At the BEEF-vdW level, N3 O1 Ta1 Y2 (space group Immm, No. 71) shows a direction-averaged hole mass mh (harmonic mean) of 0.295 m0.

At the LAK level, ZnP2 (space group Pna21) (remark: doubtful) shows a direction-averaged hole mass mh (harmonic mean) of 0.632 m0. In experiments on ZnP2 (P21/c), the hole mass is 4.27 m_e (along a, exciton reflectivity and transmission spectra).

According to r2SCAN+SOC, As3 Ga2 K2 (space group P21/c, No. 14) (+0.75% strain applied along the [100] axis) has a direction-averaged hole mass mh (harmonic mean) of 0.404 m0.

At the rev-vdW-DF2 level, Cl6 N1 O2 Sb1 (space group Cmmm, No. 65) (remark: doubtful) shows a direction-averaged hole mass mh (harmonic mean) of 1.710 m0.

According to mBEEF, As1 In2 Li1 S2 (space group I-4m2, No. 119) has a direction-averaged hole mass mh (harmonic mean) of 0.375 m0.

At the vdW-DF level, Mg5TeSe4 (space group Immm) (-1% biaxial strain in the (100) plane) shows a direction-averaged hole mass mh (harmonic mean) of 0.471 m0.

At the r2SCAN level, Mg1 Se3 Te1 Zn3 (space group P3m1, No. 156) shows a direction-averaged hole mass mh (harmonic mean) of 0.328 m0.

At the r2SCAN level, Pb4SrTe5 (space group R-3m) shows a direction-averaged hole mass mh (harmonic mean) of 0.194 m0.

According to r2SCAN, C8H32B6CrO2 (space group P21/c, No. 14) (at 3 GPa) (remark: not the ground state; doubtful: the run may have ended in a false, metastable or unconverged electronic or spin state) has a direction-averaged hole mass mh (harmonic mean) of 8.982 m0 and a largest local magnetic moment (spin contribution) of 1.979 μ_B.

At the TM level, H1 Nb1 S1 Se1 (space group R3m, No. 160) (-4.5% strain applied along the [11-20] axis) shows a direction-averaged hole mass mh (harmonic mean) of 0.698 m0.

According to TPSS, Cd2 Hg2 Mg1 Te5 (space group Imm2, No. 44) has a direction-averaged hole mass mh (harmonic mean) of 0.137 m0.

According to r2SCAN, Sr4PBiS (space group I4mm) (at 2 GPa) has a direction-averaged hole mass mh (harmonic mean) of 0.518 m0.